| Compound | Symmetry | Case | Theory | Calculated Eg [eV] | expt. |
|---|---|---|---|---|---|
| Nb3CN2 | Amm2 | - | PBEsol | 0.00 | - |
| In2AlAs3 | Imm2 | (100)-oriented surface, slab thickness = 4.2 Å | PBEsol | 1.60 | - |
| Sn4Ge8SeS3Te8 | P3m1 | - | RPBE | 0.58 | - |
| β-gallium(II) sulfide | P6_3/mmc | - | r²SCAN | 1.84 | band gap 2.53 eV |
| ZrSnHf2Si4O16 | Immm | - | HSEsol | 3.75 | - |
| Lu2Pd2In | - | (100) slab, approximately 8 Å thick, indexed in the ordered unit cell, with Hf on the outermost Lu sites | LDA | 0.00 | - |
| ordered TiSe1.5Te0.5 | P3m1 | - | rev-vdW-DF2 | 0.00 | - |
| ordered SrCaSi0.5Ge0.5 | Pmn2_1 | (100)-oriented surface, slab thickness = 9.8 Å | HSE06@PBE | 0.59 | - |
| ordered Sb2Se1.5Te1.5 | C2/m | (010)-oriented surface, slab thickness = 6.2 Å | PBEsol+D3(BJ) | 0.00 | bulk Sb2Se1.5Te1.5 (alloy): optical gap 0.09 eV (optical properties) |
| rutile titanium dioxide | - | (110)-oriented surface, slab thickness = 16.2 Å | PBE0+D3(BJ)-ATM | 3.93 | bulk TiO2 (rutile, P42/mnm): band gap 3.0 eV (bulk) |
| InTe | Fm-3m | (001) surface, 15.4 Å film | PBE | 0.00 | bulk InTe (I4/mcm): band gap 0.22 eV (polycrystal, optical absorption) |
| manganese bismuth (MnBi) | - | (10-10) slab, thickness ≈ 11 Å | WC | 0.00 | - |
| In2GaP3 | P3m1 | (11-20)-oriented surface, slab thickness = 8.1 Å | r²SCAN | 1.64 | - |
| alpha-GeSe | Pnma | - | HSE06@PBE | 1.11 | band gap 1.2 eV (optical) |
| In2AlPAs2 | Cm | - | RPBE+D3 | 0.58 | - |
| PbSnTe2 | R-3m | - | BLYP | 0.53 | - |
| CuAu-ordered Al0.5Ga0.5As | P-4m2 | - | GW (G₀W₀@PBEsol) | 1.55 | - |
| Cs4AgAu3O4 | Fmm2 | - | PBEsol | 1.25 | - |
| WAs | I41md | (110) surface, 7.1 Å film | PBEsol | 0.00 | - |
| ordered Na0.5Li0.5H | P4/mmm | - | GW (G₀W₀@PBE) | 5.77 | - |
| scheelite-type NaO4I | - | (001)-oriented surface, slab thickness = 5.9 Å | PBE0@PBE | 5.40 | - |
| 3R-MoSe2 | R3m | - | optB86b-vdW | 0.72 | MoSe2 (3-layer polytype, R3m): optical gap 1.51 eV (nanostructure, 2 layers, photoluminescence) |
| TaAs | I41md | (100) surface, 5.1 Å film | LDA | 0.00 | - |
| Hf4TiSnS12 | P-1 | sheet, 1 layer | HSE06 | 1.42 | - |
| germanium-I | - | (111)-oriented surface, 16.4 Å layer with hydrogen surface passivation | PBE+D3(BJ) | 0.31 | - |
| ordered Hf0.5Zr0.5S2 | C2/m | - | vdW-DF2 | 0.74 | - |
| Mg2PCl | P3m1 | (11-20)-oriented surface, slab thickness = 7.9 Å | PBE | 1.52 | - |
| zirconium disilicide (ZrSi2) | Fddd | (001)-oriented surface, slab thickness = 8.9 Å | PBEsol | 0.00 | bulk ZrSi2 (Cmcm): band gap 0 eV (metallic, no gap) |
| LaCo2B2 | I4/mmm | - | r²SCAN | 0.00 | band gap 0 eV (metallic, no gap) |
| ordered Mg0.5Zn0.5O | Pmc2_1 | - | HSE06@PBE | 3.74 | Mg0.5Zn0.5O (alloy): band gap 4.5 eV (film, metastable solid solution) |
| BaHg | Pm-3m | (110)-oriented surface, slab thickness = 14.4 Å | PW91 | 0.00 | bulk BaHg (CsCl type, Pm-3m): band gap 0 eV (a metal, no gap) |
| Al2In4Te3Se3 | - | 2D slab | HSE06@PBE | 2.26 | - |